Relaxed structures from a DFT study of Hf on C's site in Si2CN4 (Aea2)

They can include metastable forms and reference structures, such as a clean host or a free molecule. Learned potentials proposed many of the starting structures, and made any amorphous part.

A periodic cell (C11HfN48Si24, charge -3, atomic moments summing to 0.6 μB), relaxed in r2SCAN with forces of up to 0.13 eV/Å left:
84
Lattice="10.9346 0 0 5.4673 -6.963 -7.2743 5.4673 6.963 -7.2743" pbc="T T T"
Hf 12.491 0 -14.483
C 16.452 -0.048 -14.293
C 13.566 -0.049 -12.435
N 13.72 1.158 -11.876
N 19.232 -1.194 -11.765
N 13.914 -1.139 -11.752
C 19.146 0.011 -11.832
N 19.046 1.215 -11.823
Si 14.145 4.054 -9.762
Si 13.131 -4.185 -9.707
Si 10.424 -2.836 -9.713
Si 15.816 -2.809 -9.702
Si 11.427 2.804 -9.714
Si 16.892 2.809 -9.67
Si 7.638 -4.151 -9.62
Si 8.679 4.245 -9.628
N 10.916 -1.229 -9.543
C 10.978 -0.026 -9.501
N 16.134 -1.181 -9.393
C 16.388 -0.006 -9.43
N 11.027 1.176 -9.384
N 16.69 1.158 -9.377
N 8.903 -3.142 -8.952
N 11.611 -3.838 -8.94
N 17.06 -3.697 -8.914
N 14.324 -3.211 -8.924
N 7.469 3.223 -8.928
N 12.915 3.167 -8.924
N 15.63 3.707 -8.947
N 10.209 3.782 -8.934
Si 11.47 -4.174 -7.254
Si 14.137 -2.783 -7.268
Si 8.838 -2.627 -7.291
N 8.98 -0.925 -7.296
Si 13.131 2.847 -7.257
Si 7.615 2.866 -7.25
Si 10.386 4.105 -7.252
Si 15.88 4.261 -7.29
Si 6.072 -3.842 -7.184
N 5.515 5.784 -7.167
N 13.569 -1.186 -7.104
C 13.575 0.021 -7.071
C 8.463 0.153 -7.139
N 11.136 -5.815 -7.001
N 13.571 1.225 -6.977
N 10.856 5.717 -6.997
N 7.98 1.239 -6.94
N 12.981 -3.809 -6.493
N 7.49 -3.155 -6.468
N 10.266 -3.215 -6.516
N 15.65 -2.96 -6.498
N 6.089 3.129 -6.524
N 11.595 3.122 -6.49
N 8.859 3.813 -6.519
N 14.317 3.849 -6.513
N 6.256 -5.305 -6.438
Si 7.48 -4.371 -5.105
Si 5.985 2.826 -4.855
Si 13.123 -4.125 -4.802
Si 10.304 -2.917 -4.813
Si 4.894 -2.777 -4.789
Si 11.447 2.762 -4.806
Si 14.171 4.143 -4.829
Si 8.695 4.243 -4.821
N 10.739 -1.268 -4.565
C 10.92 -0.078 -4.59
N 11.105 1.12 -4.565
C 5.439 0.018 -4.493
N 5.601 1.21 -4.518
N 5.283 -1.173 -4.394
N 6.083 -3.801 -4.096
N 11.586 -3.839 -4.083
N 8.798 -3.251 -4.132
N 3.342 -3.069 -4.054
N 12.98 3.12 -4.06
N 7.498 3.169 -4.096
N 10.221 3.73 -4.084
N 4.755 3.769 -4.1
C 2.809 0.061 -2.408
N 8.302 -1.25 -2.207
C 8.182 -0.054 -2.217
N 8.051 1.152 -2.178
N 2.371 1.163 -1.853
N 2.83 -1.11 -1.84

A periodic cell (C11HfN48Si24, charge -4), relaxed in r2SCAN with forces of up to 0.29 eV/Å left:
84
Lattice="10.9346 0 0 5.4673 -6.963 -7.2743 5.4673 6.963 -7.2743" pbc="T T T"
C 16.424 0.004 -14.4
Hf 10.252 0.055 -12.642
N 19.41 -1.194 -12.09
N 19.152 1.008 -12.068
N 14.016 -1.06 -11.858
C 13.758 0.121 -11.92
N 13.557 1.308 -11.928
C 18.573 -0.189 -11.69
C 10.938 0 -10.325
Si 10.433 -2.714 -9.792
Si 11.454 2.739 -9.789
Si 7.675 -4.141 -9.689
Si 13.145 -4.085 -9.734
Si 15.901 -2.828 -9.69
N 11.143 1.144 -9.657
Si 16.92 2.801 -9.693
Si 8.729 4.091 -9.745
Si 14.226 4.155 -9.689
N 10.816 -1.131 -9.615
C 16.424 -0.01 -9.482
N 16.224 -1.198 -9.394
N 16.495 1.194 -9.363
N 11.636 -3.755 -8.985
N 8.916 -3.161 -8.981
N 14.373 -3.167 -8.961
N 7.514 3.152 -8.964
N 12.972 3.19 -8.989
N 10.237 3.75 -8.982
N 17.095 -3.804 -8.925
N 15.74 3.817 -8.94
Si 11.51 -4.132 -7.319
Si 8.808 -2.768 -7.319
Si 14.179 -2.791 -7.285
Si 7.692 2.82 -7.284
Si 13.096 2.785 -7.325
Si 10.395 4.141 -7.325
Si 5.951 -4.093 -7.18
Si 15.907 4.163 -7.187
N 11.083 -5.761 -7.099
N 13.489 -1.259 -7.11
C 13.431 -0.057 -7.123
C 8.429 0.07 -7.083
N 13.348 1.139 -7.052
N 8.332 1.271 -7.054
N 10.808 5.771 -7.137
N 8.544 -1.125 -7.02
N 7.545 -3.62 -6.559
N 15.741 -2.831 -6.584
N 6.15 2.948 -6.575
N 14.347 3.618 -6.559
N 5.403 5.59 -6.564
N 5.467 -5.463 -6.492
N 13.025 -3.853 -6.55
N 10.299 -3.189 -6.532
N 11.591 3.185 -6.537
N 8.867 3.878 -6.547
Si 13.192 -4.358 -4.881
Si 7.663 -4.022 -4.906
Si 10.473 -2.865 -4.85
Si 4.891 -2.733 -4.872
Si 6.026 2.794 -4.875
Si 11.451 2.821 -4.858
Si 14.183 4.125 -4.911
Si 8.747 4.249 -4.868
N 10.926 -1.235 -4.594
C 10.979 -0.029 -4.643
N 11.031 1.179 -4.631
C 5.461 0.026 -4.501
N 5.954 1.127 -4.489
N 4.972 -1.077 -4.439
N 11.652 -3.889 -4.118
N 6.211 -3.547 -4.121
N 3.42 -3.271 -4.134
N 8.936 -3.128 -4.109
N 12.953 3.14 -4.1
N 7.514 3.303 -4.124
N 4.728 3.608 -4.127
N 10.239 3.79 -4.104
N 8.088 1.237 -2.275
N 2.853 -1.231 -2.235
N 8.36 -1.161 -2.192
C 2.725 -0.029 -2.221
C 8.231 0.038 -2.247
N 2.61 1.173 -2.173

A periodic cell (C11HfN48Si24, charge -4), relaxed in r2SCAN with forces of up to 0.20 eV/Å left:
84
Lattice="10.9346 0 0 5.4673 -6.963 -7.2743 5.4673 6.963 -7.2743" pbc="T T T"
C 16.389 -0.004 -14.347
Hf 20.582 -0.033 -14.317
C 19.346 -0.057 -12.363
N 13.877 -1.118 -11.859
C 13.704 0.077 -11.901
N 13.579 1.28 -11.861
N 19.193 -1.237 -11.746
N 18.905 1.045 -11.745
Si 13.15 -4.324 -9.749
Si 7.659 -4.118 -9.69
Si 10.431 -2.842 -9.729
Si 15.835 -2.842 -9.695
Si 16.937 2.756 -9.705
Si 11.472 2.85 -9.724
Si 8.705 4.131 -9.722
Si 14.235 4.298 -9.615
N 10.806 -1.198 -9.456
C 10.962 -0.002 -9.523
N 11.146 1.193 -9.512
N 15.968 -1.176 -9.438
C 16.362 -0.036 -9.439
N 16.715 1.11 -9.359
N 11.643 -3.808 -8.959
N 14.358 -3.317 -8.951
N 12.954 3.256 -8.957
N 10.215 3.756 -8.95
N 17.128 -3.661 -8.931
N 8.93 -3.207 -8.939
N 7.502 3.19 -8.948
N 15.691 3.627 -8.948
Si 11.493 -4.157 -7.284
Si 14.17 -2.859 -7.298
Si 8.777 -2.807 -7.276
Si 7.688 2.804 -7.283
Si 13.121 2.806 -7.3
Si 10.388 4.137 -7.281
Si 15.937 4.051 -7.252
Si 5.942 -4.066 -7.226
N 13.521 -1.28 -7.184
C 13.465 -0.074 -7.198
N 13.361 1.126 -7.175
N 8.482 -1.154 -7.063
C 8.405 0.046 -7.124
N 8.369 1.251 -7.13
N 10.801 5.759 -7.062
N 11.007 -5.766 -7.034
N 5.538 5.518 -6.852
N 5.388 -5.516 -6.837
N 6.151 2.868 -6.559
N 13.008 -3.873 -6.524
N 7.516 -3.66 -6.512
N 10.285 -3.177 -6.511
N 15.725 -2.862 -6.549
N 11.599 3.167 -6.526
N 14.377 3.608 -6.507
N 8.861 3.842 -6.529
Si 5.994 2.784 -4.862
Si 14.194 4.185 -4.868
Si 13.166 -4.345 -4.836
Si 7.673 -4.051 -4.849
Si 4.886 -2.769 -4.843
Si 10.429 -2.836 -4.817
Si 11.47 2.826 -4.84
Si 8.703 4.191 -4.849
N 10.9 -1.215 -4.589
C 10.964 -0.01 -4.616
N 11.053 1.193 -4.61
N 5.546 1.191 -4.496
C 5.4 0.002 -4.45
N 5.213 -1.186 -4.331
N 11.617 -3.855 -4.108
N 6.146 -3.724 -4.113
N 3.389 -3.219 -4.111
N 8.88 -3.061 -4.077
N 12.991 3.113 -4.104
N 7.494 3.22 -4.12
N 4.78 3.743 -4.104
N 10.232 3.793 -4.112
N 7.89 0.975 -2.589
N 2.909 -1.185 -2.201
C 2.699 0.004 -2.175
N 2.508 1.194 -2.115
N 8.66 -1.103 -1.715
C 8.466 0.233 -1.657

A periodic cell (C11HfN48Si24), relaxed in r2SCAN with forces of up to 0.22 eV/Å left:
84
Lattice="10.9346 0 0 5.4673 -6.963 -7.2743 5.4673 6.963 -7.2743" pbc="T T T"
C 16.364 0.007 -14.31
N 19.643 -1.028 -12.398
C 19.231 0.082 -12.023
N 13.807 -1.175 -11.846
C 13.679 0.025 -11.844
N 13.578 1.228 -11.759
N 18.874 1.188 -11.754
Si 13.1 -4.161 -9.715
Si 7.668 -4.076 -9.722
Si 15.844 -2.864 -9.696
Si 10.405 -2.802 -9.71
Si 16.974 2.715 -9.736
Si 11.435 2.859 -9.716
Si 14.26 4.103 -9.66
Si 8.695 4.184 -9.695
N 16.852 1.044 -9.565
N 10.752 -1.161 -9.493
C 16.426 -0.081 -9.506
C 10.937 0.032 -9.481
N 16.017 -1.21 -9.405
N 11.114 1.224 -9.416
N 17.108 -3.746 -8.955
N 7.512 3.17 -8.953
N 12.93 3.283 -8.956
N 15.68 3.484 -8.953
N 10.217 3.818 -8.956
N 11.613 -3.772 -8.938
N 14.354 -3.309 -8.937
N 8.898 -3.152 -8.945
Si 5.899 -4.208 -7.273
Si 11.441 -4.131 -7.259
Si 8.682 -2.854 -7.26
Si 14.194 -2.839 -7.281
Si 7.727 2.717 -7.292
Si 13.118 2.798 -7.311
Si 16.019 3.884 -7.29
Si 10.374 4.149 -7.276
C 13.549 -0.048 -7.167
N 8.39 1.159 -7.172
N 13.452 1.154 -7.175
N 16.093 -5.663 -7.082
N 13.621 -1.251 -7.117
C 8.312 -0.044 -7.088
N 5.719 5.394 -7.089
Hf 15.214 6.596 -7.101
N 11.057 -5.76 -7.022
N 10.772 5.771 -6.989
N 8.256 -1.243 -6.949
N 14.406 3.668 -6.567
N 7.481 -3.861 -6.536
N 12.985 -3.838 -6.524
N 10.225 -3.159 -6.514
N 15.733 -3.008 -6.545
N 6.172 2.757 -6.527
N 11.62 3.197 -6.541
N 8.861 3.782 -6.528
Si 4.921 -2.789 -4.861
Si 11.489 2.886 -4.857
Si 8.706 4.164 -4.861
Si 14.276 4.161 -4.936
Si 7.648 -4.142 -4.848
Si 13.106 -4.099 -4.842
Si 10.373 -2.762 -4.843
Si 6.004 2.724 -4.822
N 10.759 -1.132 -4.592
C 11.014 0.049 -4.608
N 11.279 1.227 -4.565
N 5.316 -1.199 -4.446
C 5.447 -0.006 -4.406
N 5.584 1.187 -4.268
N 6.121 -3.79 -4.12
N 11.591 -3.761 -4.112
N 3.401 -3.166 -4.104
N 8.838 -3.077 -4.092
N 7.513 3.164 -4.105
N 12.976 3.397 -4.108
N 4.806 3.791 -4.122
N 10.222 3.781 -4.111
C 2.722 0.049 -2.279
N 7.877 1.081 -2.31
N 2.609 1.249 -2.342
N 2.859 -1.148 -2.197
C 8.297 -0.025 -2.145
N 8.774 -1.135 -1.828

A periodic cell (C11HfN48Si24, charge -4), relaxed in r2SCAN with forces of up to 0.23 eV/Å left:
84
Lattice="10.9346 0 0 5.4673 -6.963 -7.2743 5.4673 6.963 -7.2743" pbc="T T T"
C 16.46 -0.053 -14.279
C 13.589 -0.033 -12.463
N 13.72 1.154 -11.857
N 19.239 -1.191 -11.763
N 13.91 -1.135 -11.773
C 19.151 0.015 -11.828
N 19.05 1.221 -11.819
Si 14.145 4.044 -9.76
Si 13.127 -4.186 -9.702
Si 10.409 -2.846 -9.705
Si 15.821 -2.815 -9.691
Si 11.412 2.807 -9.708
Si 16.895 2.814 -9.662
Si 7.638 -4.218 -9.607
Si 8.66 4.317 -9.608
N 10.912 -1.237 -9.538
C 10.973 -0.032 -9.493
N 16.125 -1.18 -9.388
C 16.388 -0.006 -9.427
N 11.022 1.17 -9.373
N 16.698 1.156 -9.377
N 11.608 -3.838 -8.931
N 17.061 -3.692 -8.904
N 14.321 -3.216 -8.919
N 8.891 -3.146 -8.948
N 7.471 3.223 -8.926
N 12.908 3.168 -8.92
N 15.622 3.689 -8.935
N 10.2 3.782 -8.928
Si 14.14 -2.789 -7.26
Si 8.829 -2.624 -7.292
N 8.986 -0.918 -7.31
Si 7.611 2.874 -7.251
Si 13.13 2.85 -7.252
Si 10.383 4.107 -7.252
Si 15.882 4.29 -7.291
Hf 7.068 6.941 -7.282
Si 11.464 -4.178 -7.244
Si 6.087 -3.844 -7.177
N 5.498 5.814 -7.197
N 13.583 -1.186 -7.111
C 13.584 0.021 -7.073
C 8.461 0.157 -7.149
N 11.152 -5.82 -6.987
N 7.967 1.239 -6.95
N 13.575 1.225 -6.988
N 10.877 5.711 -6.974
N 12.973 -3.801 -6.483
N 10.258 -3.218 -6.511
N 7.481 -3.11 -6.455
N 15.644 -2.99 -6.488
N 11.594 3.121 -6.488
N 6.088 3.15 -6.518
N 8.866 3.793 -6.509
N 14.32 3.849 -6.508
N 6.319 -5.3 -6.431
Si 7.455 -4.402 -5.132
Si 5.989 2.824 -4.853
Si 13.125 -4.11 -4.785
Si 10.293 -2.915 -4.806
Si 4.893 -2.779 -4.778
Si 11.445 2.762 -4.801
Si 14.165 4.133 -4.82
Si 8.697 4.251 -4.82
N 10.723 -1.264 -4.577
C 10.905 -0.073 -4.595
N 11.055 1.129 -4.585
C 5.459 0.011 -4.504
N 5.648 1.2 -4.541
N 5.349 -1.186 -4.432
N 6.072 -3.819 -4.09
N 11.581 -3.835 -4.077
N 8.793 -3.255 -4.125
N 12.97 3.124 -4.052
N 7.497 3.181 -4.086
N 10.22 3.733 -4.075
N 4.753 3.761 -4.094
N 3.34 -3.056 -4.042
C 2.823 0.061 -2.574
N 8.302 -1.254 -2.206
C 8.18 -0.058 -2.217
N 8.049 1.149 -2.179
N 2.807 -1.074 -1.791
N 2.349 1.126 -1.838

A periodic cell (C11HfN48Si24, charge -3, atomic moments summing to 0.6 μB), relaxed in r2SCAN with forces of up to 0.16 eV/Å left:
84
Lattice="10.9346 0 0 5.4673 -6.963 -7.2743 5.4673 6.963 -7.2743" pbc="T T T"
C 16.389 0.035 -14.334
N 19.107 1.047 -12.396
N 13.759 -1.241 -11.871
C 13.634 -0.038 -11.917
N 13.513 1.164 -11.89
C 19.1 0.075 -11.455
N 19.276 -1.156 -11.396
Si 7.75 -4.023 -9.802
Si 11.483 2.866 -9.764
Si 8.746 4.184 -9.758
Si 14.182 4.294 -9.756
Si 10.494 -2.795 -9.739
Si 15.932 -2.768 -9.731
Si 16.917 2.909 -9.691
Si 13.25 -4.309 -9.647
N 10.995 1.242 -9.618
N 16.197 -1.096 -9.51
C 10.958 0.036 -9.548
C 16.367 0.095 -9.466
N 10.929 -1.167 -9.417
N 16.495 1.295 -9.354
N 11.698 -3.8 -8.988
N 17.197 -3.66 -8.997
N 8.991 -3.152 -8.965
N 14.413 -3.146 -8.998
N 7.526 3.24 -8.977
N 12.994 3.204 -9.006
N 10.26 3.832 -8.988
N 15.727 3.933 -8.949
N 12.959 0.964 -7.408
Si 13.08 2.67 -7.358
Si 6.046 -4.221 -7.34
Si 11.521 -4.12 -7.32
Si 8.794 -2.804 -7.301
Si 14.278 -2.816 -7.316
Si 7.677 2.868 -7.305
Si 10.419 4.161 -7.302
N 5.601 -5.784 -7.176
C 13.455 -0.113 -7.205
Si 15.709 4.061 -7.199
C 8.241 0.029 -7.096
N 8.039 1.219 -7.106
Hf 14.8 -6.578 -6.978
N 11.061 -5.731 -7.019
N 8.441 -1.159 -7.034
N 13.918 -1.201 -6.963
N 10.764 5.802 -7.03
N 7.586 -3.776 -6.566
N 13.036 -3.769 -6.566
N 10.326 -3.135 -6.554
N 15.795 -3.121 -6.576
N 11.624 3.198 -6.568
N 14.4 3.184 -6.485
N 6.206 3.252 -6.532
N 8.915 3.795 -6.54
N 15.275 5.457 -6.333
Si 14.386 4.394 -5.058
Si 13.204 -4.253 -4.91
Si 7.73 -4.144 -4.897
Si 4.969 -2.815 -4.903
Si 10.478 -2.815 -4.868
Si 6.054 2.826 -4.858
Si 11.571 2.883 -4.87
Si 8.756 4.1 -4.842
N 5.664 1.184 -4.679
N 5.208 -1.178 -4.554
N 10.891 -1.182 -4.618
C 5.455 0 -4.637
C 11.029 0.023 -4.637
N 11.187 1.221 -4.62
N 6.221 -3.73 -4.153
N 13.064 3.301 -4.18
N 11.687 -3.826 -4.123
N 3.47 -3.26 -4.129
N 8.972 -3.218 -4.131
N 7.61 3.039 -4.095
N 4.866 3.802 -4.111
N 10.303 3.824 -4.136
N 8.224 -1.053 -2.592
N 2.898 -1.14 -2.287
C 2.768 0.068 -2.316
N 2.649 1.266 -2.309
C 8.503 -0.163 -1.67
N 8.226 1.167 -1.659

A periodic cell (C11HfN48Si24, charge -4), relaxed in r2SCAN with forces of up to 0.39 eV/Å left:
84
Lattice="10.9346 0 0 5.4673 -6.963 -7.2743 5.4673 6.963 -7.2743" pbc="T T T"
C 16.374 0.041 -14.36
N 19.103 0.981 -12.466
N 13.765 -1.234 -11.869
C 13.637 -0.031 -11.921
N 13.515 1.171 -11.901
N 19.275 -1.139 -11.372
C 19.125 0.149 -11.289
Si 7.744 -4.029 -9.807
Si 10.475 -2.784 -9.757
Si 11.488 2.871 -9.766
Si 8.733 4.158 -9.769
Si 14.193 4.3 -9.76
Si 15.928 -2.765 -9.735
Si 16.92 2.878 -9.695
Si 13.242 -4.307 -9.648
N 11.058 1.242 -9.602
N 16.192 -1.095 -9.534
C 10.956 0.041 -9.547
C 16.357 0.095 -9.464
N 10.911 -1.161 -9.41
N 16.427 1.296 -9.3
N 11.691 -3.782 -9
N 17.194 -3.651 -8.999
N 8.994 -3.179 -8.961
N 14.41 -3.145 -8.999
N 7.518 3.232 -8.969
N 12.99 3.226 -9.005
N 10.252 3.824 -8.992
N 15.74 3.937 -8.971
N 12.988 0.997 -7.378
Si 13.083 2.705 -7.355
Si 6.041 -4.198 -7.339
Si 11.524 -4.115 -7.333
Si 8.795 -2.81 -7.307
Si 14.267 -2.815 -7.314
Si 7.679 2.853 -7.304
Si 10.408 4.166 -7.308
N 5.599 -5.747 -7.159
C 13.468 -0.092 -7.203
Si 15.744 4.059 -7.215
N 11.024 -5.723 -7.068
C 8.269 0.027 -7.107
N 8.087 1.219 -7.093
N 8.453 -1.164 -7.048
N 13.916 -1.191 -6.987
N 10.751 5.807 -7.044
Hf 14.817 -6.624 -6.934
N 7.583 -3.763 -6.558
N 13.024 -3.757 -6.569
N 10.323 -3.142 -6.556
N 15.791 -3.096 -6.577
N 11.613 3.203 -6.573
N 6.2 3.193 -6.537
N 14.387 3.271 -6.507
N 8.902 3.809 -6.542
N 15.421 5.461 -6.345
Si 14.387 4.491 -5.055
Si 13.219 -4.342 -4.93
Si 7.728 -4.133 -4.895
Si 4.947 -2.822 -4.9
Si 10.5 -2.839 -4.87
Si 6.048 2.817 -4.855
Si 11.572 2.875 -4.873
Si 8.751 4.102 -4.843
N 10.913 -1.203 -4.61
C 5.44 -0.007 -4.607
C 11.029 0.005 -4.641
N 5.656 1.176 -4.638
N 11.165 1.206 -4.638
N 5.183 -1.185 -4.531
N 6.216 -3.723 -4.157
N 13.056 3.271 -4.179
N 11.688 -3.875 -4.127
N 3.458 -3.291 -4.132
N 8.983 -3.216 -4.135
N 7.606 3.046 -4.097
N 4.867 3.807 -4.127
N 10.297 3.813 -4.138
N 8.242 -1.049 -2.597
N 2.887 -1.159 -2.299
C 2.753 0.05 -2.313
N 2.629 1.248 -2.294
C 8.491 -0.157 -1.658
N 8.209 1.171 -1.68

A periodic cell (C11HfN48Si24, charge -1, atomic moments summing to 0.7 μB), relaxed in r2SCAN with forces of up to 0.44 eV/Å left:
84
Lattice="10.9346 0 0 5.4673 -6.963 -7.2743 5.4673 6.963 -7.2743" pbc="T T T"
C 16.41 0.007 -14.318
N 19.141 1.118 -12.215
N 13.758 -1.245 -11.878
C 13.636 -0.043 -11.921
N 13.512 1.157 -11.894
C 19.204 0.004 -11.633
N 19.353 -1.125 -11.293
Si 7.761 -4.014 -9.794
Si 11.477 2.841 -9.774
Si 14.189 4.183 -9.761
Si 13.242 -4.231 -9.668
Si 10.504 -2.791 -9.736
Si 15.941 -2.758 -9.732
Si 16.942 2.921 -9.693
Si 8.767 4.213 -9.748
N 10.959 1.227 -9.639
N 16.209 -1.094 -9.503
C 10.971 0.021 -9.546
C 16.379 0.098 -9.479
N 10.969 -1.18 -9.406
N 16.539 1.297 -9.407
N 11.699 -3.82 -8.981
N 17.195 -3.675 -9.001
N 14.427 -3.156 -8.982
N 8.995 -3.126 -8.97
N 12.998 3.157 -9.002
N 7.544 3.254 -8.985
N 10.279 3.829 -8.993
N 15.725 3.933 -8.96
N 12.922 0.925 -7.398
Si 6.043 -4.196 -7.341
Si 11.527 -4.147 -7.307
Si 8.796 -2.791 -7.302
Si 14.29 -2.816 -7.3
Si 13.087 2.617 -7.347
Si 7.672 2.878 -7.309
Si 10.429 4.138 -7.307
N 5.462 -5.74 -7.155
C 13.391 -0.158 -7.173
Si 15.681 4.046 -7.211
C 8.215 0.032 -7.08
N 7.983 1.217 -7.102
Hf 14.678 -6.482 -6.988
N 11.129 -5.763 -6.987
N 8.437 -1.155 -7.009
N 10.78 5.778 -7.025
N 13.806 -1.26 -6.904
N 13.098 -3.884 -6.583
N 7.592 -3.802 -6.582
N 10.34 -3.141 -6.561
N 15.818 -3.087 -6.577
N 11.647 3.194 -6.569
N 14.433 3.101 -6.479
N 6.208 3.324 -6.531
N 8.926 3.779 -6.545
N 15.037 5.438 -6.395
Si 14.372 4.287 -5.054
Si 7.727 -4.161 -4.91
Si 13.204 -4.164 -4.876
Si 4.995 -2.778 -4.9
Si 10.47 -2.79 -4.881
Si 6.066 2.841 -4.872
Si 11.565 2.887 -4.876
Si 8.772 4.11 -4.857
N 5.673 1.21 -4.692
N 10.846 -1.159 -4.6
C 5.474 0.026 -4.643
C 11.029 0.039 -4.62
N 11.218 1.232 -4.587
N 5.259 -1.156 -4.536
N 6.224 -3.733 -4.16
N 13.056 3.351 -4.178
N 11.69 -3.784 -4.126
N 3.484 -3.21 -4.132
N 8.973 -3.229 -4.143
N 7.621 3.053 -4.095
N 4.876 3.815 -4.12
N 10.311 3.832 -4.134
N 8.215 -1.144 -2.528
N 2.925 -1.116 -2.263
C 2.791 0.089 -2.313
N 2.665 1.287 -2.323
C 8.399 -0.105 -1.85
N 8.236 1.172 -1.702

A periodic cell (C11HfN48Si24, charge -1, atomic moments summing to 0.6 μB), relaxed in r2SCAN with forces of up to 0.19 eV/Å left:
84
Lattice="10.9346 0 0 5.4673 -6.963 -7.2743 5.4673 6.963 -7.2743" pbc="T T T"
C 16.382 -0.003 -14.317
Hf 10.838 0.051 -12.847
N 19.845 -1.024 -12.013
C 19.536 0.225 -12.015
N 12.941 1.008 -12.027
C 13.57 -0.055 -11.941
N 14.077 -1.131 -11.82
N 18.611 1.066 -11.792
Si 7.681 -4.095 -9.718
Si 13.178 -4.146 -9.701
Si 10.44 -2.869 -9.724
Si 15.893 -2.813 -9.704
Si 16.892 2.844 -9.702
Si 11.424 2.85 -9.707
Si 8.681 4.145 -9.712
Si 14.182 4.106 -9.705
N 10.895 -1.221 -9.572
N 16.252 -1.174 -9.525
C 10.955 -0.013 -9.535
C 16.362 0.027 -9.522
N 11.029 1.195 -9.527
N 16.444 1.228 -9.464
N 8.923 -3.158 -8.952
N 12.946 3.158 -8.951
N 11.654 -3.808 -8.943
N 17.119 -3.734 -8.95
N 14.372 -3.158 -8.948
N 7.483 3.165 -8.949
N 10.205 3.793 -8.945
N 15.692 3.809 -8.941
Si 11.48 -4.153 -7.266
Si 5.9 -4.108 -7.262
Si 8.729 -2.827 -7.275
Si 14.174 -2.779 -7.27
Si 7.669 2.765 -7.284
Si 13.145 2.831 -7.267
Si 10.384 4.142 -7.272
Si 15.964 4.132 -7.23
N 13.554 -1.204 -7.093
C 8.301 -0.006 -7.078
C 13.557 0.002 -7.068
N 8.302 1.2 -7.107
N 11.023 -5.765 -7.022
N 8.327 -1.209 -6.995
N 13.533 1.207 -6.995
N 10.789 5.761 -7.009
N 5.273 -5.545 -6.863
N 5.693 5.529 -6.717
N 7.496 -3.78 -6.553
N 15.732 -2.886 -6.555
N 6.121 2.875 -6.56
N 14.364 3.795 -6.55
N 13 -3.827 -6.522
N 10.256 -3.167 -6.532
N 11.607 3.164 -6.534
N 8.857 3.804 -6.529
Si 7.567 -4.171 -4.898
Si 4.867 -2.759 -4.85
Si 6.038 2.743 -4.856
Si 8.77 4.13 -4.855
Si 14.278 4.228 -4.89
Si 13.092 -4.223 -4.836
Si 10.355 -2.827 -4.847
Si 11.512 2.822 -4.849
N 10.542 -1.153 -4.584
C 10.909 0 -4.605
N 11.267 1.156 -4.583
N 5.093 -1.152 -4.377
C 5.485 -0.014 -4.431
N 5.884 1.122 -4.395
N 6.113 -3.715 -4.101
N 11.605 -3.717 -4.094
N 3.394 -3.252 -4.098
N 8.865 -3.35 -4.1
N 7.519 3.252 -4.094
N 12.993 3.322 -4.11
N 4.792 3.667 -4.098
N 10.252 3.727 -4.099
N 8.266 -1.224 -2.311
C 2.712 0.02 -2.264
C 8.205 -0.017 -2.282
N 2.621 1.225 -2.283
N 2.823 -1.183 -2.217
N 8.121 1.187 -2.234
